DFT results

DFT (r2SCAN) run on GaAl3PAs3 [Cm] finished: calculated bandgap = 1.8 eV
SevenNet-0 (machine-learned potential) run on Rb2CdF2I2 [I4/mmm] finished: average volume per atom = 31 Å³ per atom
DFT-PBEsol run on Au4TeSe5 [I4/m] finished: incompressibility = 98 GPa
rigid-ion Morse (force field) run on SrBaO2 [I41/amd] finished: average volume per atom = 19 Å³ per atom
DFT (LDA) run on Cs2PbSeSO8 [R3m] (remark: doubtful: it includes the strain energy of another functional's geometry) finished: enthalpy of formation = -1.7 eV atom⁻¹
r²SCAN+SOC run on Ti3Sn [Pm-3m], +0.8% (001) biaxial strain finished: average volume per atom = 18 Å³ per atom
DFT (LDA) run on In5Ga3As8 [R3m] (remark: doubtful: it includes the strain energy of another functional's geometry) finished: enthalpy of formation = -0.2 eV atom⁻¹
N12 run on Heusler TaNi2Ga finished: average volume per atom = 13 Å³ per atom [experimental value: volume 13.05 Å³/atom (diffraction)]
vdW-DF run on L12 Mg3In [Pm-3m] finished: lowest zone-center optical phonon frequency (negative if imaginary) = 119.5 cm^-1
hybrid DFT (HSE06) run on In2PAs [Pmn21] finished: calculated bandgap = 0.8 eV
DFT (LDA) run on Sc6As2PSe3 [C2/m] finished: density of states N(E) averaged over approximately EF ± 0.4 eV = 0.387 states/eV per atom, mixing energy relative to Sc2AsSe and Sc2PSe in the P4/mmm structure = -1.175 meV/atom
DFT-PBEsol run on Ca4TaNbN6 [C2] finished: electron effective mass = 0.49 m0